DFT results

Within vdW-DF-cx, ClINbS2 (P-1) is found to have a formation energy from the elements of -0.93 eV/atom.
rocksalt CTh was studied in PBEsol, where its electrical resistivity at 300 K equals 34.2 micro-ohm cm. Experiment gives it a resistivity of 25 μΩ cm (298 K, 0.25% free carbon).
Within r²SCAN, Ag2InMg (Fm-3m) is found to have an electrical resistivity at 300 K of 6.1 micro-ohm cm.
LuTcY2 (Pnma) was studied in a learned potential, at 300 K with vibrations, on a structure that the potential relaxed and DFT didn't, where its V(300 K) from an ML potential including phonons equals 26.07 A^3/atom.
Cd2Mg3 (P4/mbm) was studied in r²SCAN, from the optical spectrum, where its ωp,intra equals 6.66 eV.
Within HSE06, Dion–Jacobson Ba2CsO10Ta3 is found to have a calculated smallest direct band-gap energy Eg,dir of 3.81 eV and a calculated band gap including spin-orbit coupling of 3.41 eV.
Al8Ir2OsTh2Ti (Cmcm) was studied in r²SCAN, where its net spin moment equals 0.00 μ_B/atom.
Within r²SCAN+rVV10, at 0 K, by one route, MoO3·H2O (Cmc21) is found to have a spontaneous polarisation of 37.4 μC/cm2.
LiAl2 (Fd-3m) was studied in r²SCAN, where its formation energy from the elements equals -0.04 eV/atom.
BeSn3Zr5 (P63/mcm) was studied in PBEsol, where its full-QHA αV/3 at room temperature (PBEsol) equals 8.8 ppm/°C and its fraction of the positive thermal expansion canceled by negative-Grüneisen modes at room temperature (PBEsol) equals 0.0 %.
Within r²SCAN+rVV10, B2LaRh3 (P6/mmm) is found to have a net spin moment of 0.00 μ_B/atom.
BrSSm (P21/c) was studied in r²SCAN+rVV10, where its volume equals 27.0 A^3/atom.
Within r²SCAN, GeHgO6Te (P312) is found to have a density of 7.40 g/cm^3, an energy above the convex hull of competing phases of -18 meV atom⁻¹ and an E_coh per atom of 3.80 eV/atom.
FeNiP4 (P21) was studied in r²SCAN+rVV10, where its net spin moment equals 0.00 μ_B/atom.
O6SnTe2 (P21) (wavelength: 1064) was studied in at 1064 nm, r²SCAN carried to HSE06's gap by Miller's rule, where its max. d_eff (phase-matched, λ = 1064 nm) equals 2.62 pm/V, its NLO FOM d²/n³ (phase-matched, 1064 nm) equals 0.91 pm²/V², its powder SHG coefficient at 1064 nm equals 4.86 pm/V and its d_max at 1064 nm for E(2ω) ∥ E(ω) equals 6.12 pm/V.
Within r²SCAN, AsBeLi (P4/nmm) is found to have a volume of 14.4 A^3/atom. Experimentally, it has a volume of 14.57 Å³/atom (diffraction).
Within r²SCAN, Na3S3Sb (R3m) is found to have a max(⟨me*⟩, ⟨mh*⟩) of 3.23 m_e and a heavier-to-lighter carrier mean effective mass ratio of 4.81.
Within DD-r²SCANH with spin-orbit coupling, Br6Cs2Te (P-3m1) is found to have a DD-r2SCANH minimum direct gap minus fundamental gap of 0.30 eV.
Within anisotropic Eliashberg theory in PBEsol, Ga2SiSr (Cmcm) is found to have a superconducting transition temperature from anisotropic Eliashberg theory of 0.3 K.
RbMg4Sb3 (P4/mmm) was studied in r²SCAN+rVV10, where its density equals 3.70 g/cm^3, its energy above the convex hull of competing phases equals 0 meV atom⁻¹ and its E_coh per atom equals 2.66 eV/atom.
Within r²SCAN+rVV10, Tl3PS4 (I-43m) is found to have a net spin moment of 0.00 μ_B/atom.
Within PBEsol, Reuss's bound at 300 K, AgLiTe (P4/nmm) is found to have a Reuss-averaged bulk modulus at room temperature (PBEsol) of 33 GPa.
Br4RbTl (I41/a) was studied in r²SCAN, where its formation energy from the elements equals -1.10 eV/atom.
Within PBEsol, C3NTi4 (Pm-3m) is found to have an electrical resistivity at 300 K of 14.6 micro-ohm cm.
ClGa3Te4 (Cm) was studied in r²SCAN+rVV10, where its max(⟨me*⟩, ⟨mh*⟩) equals 0.66 m_e.
Within r²SCAN, O6ReV (P1) is found to have a density of 5.31 g/cm^3 and an E_coh per atom of 5.64 eV/atom.
Within r²SCAN, Ta2SeS3 (P-3m1) is found to have a net spin moment of 0.00 μ_B/atom.
Sc2Cu (I4/mcm) was studied in r²SCAN, where its volume equals 20.1 A^3/atom.
Al2CuLi (P-3m1) was studied in r²SCAN, where its width of the spectral range with hyperbolic behavior equals 0.00 eV, its chroma C* equals 9, its color coordinate L* equals 74, its CIELAB a* equals -1, its b* component in CIE L*a*b* color space equals -9 and its minimum ħω_p over polarizations equals 6.28 eV.
Within r²SCAN+rVV10, BiGaSe3 (C2/m) is found to have a volume of 27.7 A^3/atom.
Within r²SCAN, NaNbO6W (R3) (spin-restricted) is found to have a formation energy from the elements of -2.55 eV/atom.
Within HSE06, Br5NaSn2 (P21/m) is found to have a calculated energy gap of 3.04 eV.